Computed values

When ScInN2 [R-3m] is calculated with PET-MAD-S 1.6 (machine-learned potential) (remark: without LO-TO splitting), the ω_max(Γ) is 607 cm-1.

We ran rVV10 on Hg2SSe [P4/mmm] (remark: without LO-TO splitting) and found that its ω_max(Γ) is 189 cm-1.

We ran MACE-MPA-0 (machine-learned potential) on 3C-SiC (uniaxially strained by -1% along [001]) (remark: without LO-TO splitting) and found that its ω_max(Γ) is 748 cm-1. In the lab, unstrained SiC (3C (zinc blende), F-43m) shows a highest zone-centre phonon of 797.5 cm⁻¹ (292 K, FTIR reflectance).

We ran DFT (PBEsol) on SnSi3O8 [C2/m] (+2% biaxial strain in (010), no Poisson relaxation) (remark: without LO-TO splitting) and found that its ω_max(Γ) is 822 cm-1.

We ran CHGNet 0.3.0 (machine-learned potential) on NaNO2 [Imm2] (uniaxially strained by +1.6% along [010]) (remark: without LO-TO splitting) and found that its ω_max(Γ) is 1265 cm-1. Experiment gives unstrained NaNO2 (ferroelectric, Imm2) a highest zone-centre phonon of 1320 cm⁻¹ (298 K, A1 internal mode nu1, only TO modes listed).

When CuCoTi2 [P4/mmm] is calculated with PET-OMat-S (machine-learned potential) (remark: without LO-TO splitting), the ω_max(Γ) is 265 cm-1.

When GeSi2 [I-4m2] (+0.5% biaxial strain in the (001) plane) is calculated with GFN1-xTB (tight binding) (remark: without LO-TO splitting), the ω_max(Γ) is 429 cm-1.

We ran DFT (PBEsol) on a 2D form of CdSe (remark: without LO-TO splitting) and found that its ω_max(Γ) is 160 cm-1.

When Zn2Ti [Fd-3m] is calculated with DFT (PBEsol) (remark: without LO-TO splitting), the ω_max(Γ) is 333 cm-1.

We ran DFT (PBE) on HfVN2 [P-6m2] (remark: without LO-TO splitting) and found that its ω_max(Γ) is 641 cm-1.

We ran PET-OMat-S+D3(BJ) (machine-learned potential) on Ga2O3 [R3m] (same cell size and shape as Al2O3) (remark: without LO-TO splitting) and found that its ω_max(Γ) is 875 cm-1. As measured, Ga2O3 (C2/m) has a highest zone-centre phonon of 767 cm⁻¹ (at room temperature, by Raman scattering, on a single crystal).

We ran DFT (PBE) on SiSe2 [I-42d] (remark: without LO-TO splitting) and found that its ω_max(Γ) is 432 cm-1. When SiSe2 (bulk chain structure of edge-sharing tetrahedra, Ibam) is measured, the highest zone-centre phonon is 515 cm⁻¹ (Raman).

We ran SevenNet-0 (machine-learned potential) on Sc2V [P-6m2] (remark: without LO-TO splitting) and found that its ω_max(Γ) is 142 cm-1.

When Cu3CdMg2O6 [R32] is calculated with MACE-MPA-0 (machine-learned potential) (remark: without LO-TO splitting), the ω_max(Γ) is 524 cm-1.

We ran SevenNet-0+D3(BJ) (machine-learned potential) on MgZnHf2O6 [R3] (remark: without LO-TO splitting) and found that its ω_max(Γ) is 647 cm-1.

When Mo2Se3Te [P3m1] is calculated with PBE+D3(BJ) (remark: without LO-TO splitting), the ω_max(Γ) is 343 cm-1.